Simulation summary

| Crystal | Symmetry | System | Method | Remark | Average volume per atom [Å^3/atom] | expt. |
|---|---|---|---|---|---|---|
| Hf2Ta2NbC5 | R-3m | -2% biaxial strain in the (0001) plane | PBEsol | - | 11 | - |
| CdCl2-type cobalt chloride | R-3m | -0.8% uniaxial strain along [11-20] | rVV10 | - | 21 | unstrained CoCl2 (R-3m): volume 21.09 Å³/atom (diffraction) |
| Al2LaO6Sc | R32 | - | PBE | - | 10 | - |
| ordered Ba0.5Sr0.5TiO3 | Amm2 | +1% biaxial strain in the (001) plane | rigid-ion Morse (force field) | doubtful | 13 | - |
| GeIn2Te4 | R-3m | - | LDA | - | 28 | - |
| ScYAl2N4 | Pm | - | PBEsol | - | 13 | - |
| manganese telluride | Fm-3m | +1.5% biaxial strain in the (111) plane | PBEsol | not the ground state | 22 | unstrained MnTe (P63/mmc): volume 25.20 Å³/atom (diffraction) |
| Ge4Pb | I-4m2 | +3.6% biaxial strain in the (001) plane | PBEsol | - | 27 | - |
| BiInSb2Te6 | R3m | - | LDA | - | 31 | - |
| MnFe5Co | Cm | - | PBE | - | 11 | - |
| Co8NbTiW2 | R3m | - | PBEsol | - | 12 | - |
| Mo3S6Se2Ta | Pm | -1% biaxial strain in the (001) plane | GFN1-xTB (tight binding) | - | 18 | - |